Crystal	Symmetry	Case	Method	Remark	Result	experimental value
Er5Bi2	Cmcm	-	r2SCAN+rVV10	-	density 10.48 g/cm³; states at Fermi level 0.84 per eV per atom	-
Bi₆FeNb₃O₁₈	P1, triclinic	-	r2SCAN	-	volume 13.7 Å³ per atom	-
scheelite-type YAsO4	I41/a	-	HSE06	-	calculated band gap 6.18 eV	-
IrSi₂	Fm3̄m, cubic	-	r2SCAN	-	density 9.02 g/cm³; energy above competing phases 58 meV/atom; cohesive energy 6.02 eV/atom; states at Fermi level 0.31 per eV per atom	-
Ti₄GaC₂	Cmcm, orthorhombic	-	r2SCAN	-	shear modulus 120.6 GPa; Young's modulus 295 GPa	-
Sr2Al7Ge	P4mm	-	phonons alone in r2SCAN, at 300 K	-	mean free path of electrons at 300 K in r2SCAN, with any correction for spin-orbit coupling 7.3 nm; phonon-limited resistivity at 300 K 26.56 μΩ cm	-
Ca2VN3	C2/c	-	r2SCAN	-	lattice thermal conductivity in its best direction at 300 K by the Boltzmann equation in r2SCAN 3.49 W/(m K)	-
NaGaTe₂	I4/mcm, tetragonal	-	MPB, on r2SCAN+rVV10 with the gap of HSE06	the shortest wavelength that was tried	shortest wavelength at which a waveguide's dispersion is anomalous 1595 nm	-
Ni₅SnAs₂	Immm, orthorhombic	-	Eliashberg theory (on r2SCAN's linear response, with PBEsol's spin-orbit correction)	-	Sommerfeld coefficient γ in r2SCAN, with any correction for spin-orbit coupling 16.82 mJ/(mol K²); superconducting temperature by anisotropic Eliashberg theory in r2SCAN, with any correction for spin-orbit coupling 1.0 K; electron-phonon coupling λ 0.44; superconducting temperature by isotropic Eliashberg theory 0.5 K; London penetration depth without defects in r2SCAN, with any correction for spin-orbit coupling 58 nm; coherence length without defects in r2SCAN, with any correction for spin-orbit coupling 674 nm	-
Cu₂BeSiTe₄	I4̄, tetragonal	carriers: holes, per-atom: 0.1	PBEsol	-	superconducting temperature with 0.1 holes per atom 0.0 K; superconducting temperature by anisotropic theory with 0.1 holes per atom 0.0 K; electron-phonon coupling λ with 0.1 holes per atom 0.29; logarithmic mean energy of the phonons that couple with 0.1 holes per atom 11.9 meV	-
Ti₈C₂N₃	C2/m, monoclinic	-	r2SCAN	-	shear modulus 111 GPa; Young's modulus 278 GPa	-
HgZn₂S₃	Fdd2, orthorhombic	-	r2SCAN+rVV10	-	volume 21.2 Å³ per atom	-
AsSe₂	C2, monoclinic	-	r2SCAN	-	bulk modulus 13 GPa	-
Ba₃V₄O₁₃	C2/c, monoclinic	-	r2SCAN+U	-	energy of formation -2.85 eV per atom	-
GeTe₂	R3̄m, rhombohedral	-	optB86b-vdW	-	density 6.61 g/cm³; energy above competing phases 109 meV/atom; states at Fermi level 0.75 per eV per atom	-
CaBi₃	Pm3̄m, cubic	-	Eliashberg theory (on r2SCAN's linear response, with PBEsol's spin-orbit correction)	-	Sommerfeld coefficient γ in r2SCAN, with any correction for spin-orbit coupling 11.46 mJ/(mol K²); superconducting temperature by anisotropic Eliashberg theory in r2SCAN, with any correction for spin-orbit coupling 6.1 K; electron-phonon coupling λ in r2SCAN, with any correction for spin-orbit coupling 1.48; superconducting temperature by isotropic Eliashberg theory in r2SCAN, with any correction for spin-orbit coupling 6.0 K; spread of the superconducting gap over the Fermi surface in r2SCAN, with any correction for spin-orbit coupling 20 %; London penetration depth without defects in r2SCAN, with any correction for spin-orbit coupling 56 nm	-
ZrAl₂Ge	I4/mmm, tetragonal	-	G₀W₀@r2SCAN	-	lifetime of electrons at 2 eV by G0W0 10.7 fs; inelastic mean free path of electrons at 2 eV by G0W0 6.5 nm; inelastic mean free path of electrons at 5 eV by G0W0 1.5 nm; lifetime of holes at 2 eV by G0W0 11.9 fs; inelastic mean free path of holes at 2 eV by G0W0 7.3 nm	-
NdZnSbO	P4/nmm	(102) surface	r2SCAN	4f levels left out	ionization potential 3.52 eV	-
Sr₃(BO₃)P	P6₃/mmc, hexagonal	-	r2SCAN+rVV10	-	net moment 0.00 μB per atom	-
CsZn₄P₃	P4/mmm, tetragonal	-	r2SCAN+rVV10	-	volume 21.0 Å³ per atom	volume 21.56 Å³/atom (200 K, diffraction)
LaCoGe₃	I4mm, tetragonal	(110) slab, spin-unpolarized	r2SCAN	-	work function 3.89 eV	-
Cu₂BeGeTe₄	I4̄2m, tetragonal	-	HSE06	-	calculated least direct gap 0.33 eV	-
AgAlTeS	Cc, monoclinic	-	HSE06, on the structure from r2SCAN+rVV10	-	electronic permittivity in HSE06 6.22	-
rutile-type ZrO2	P42/mnm	-	r2SCAN	-	volume 12.9 Å³ per atom	ZrO2 (P21/c): volume 11.73 Å³/atom (298 K, diffraction)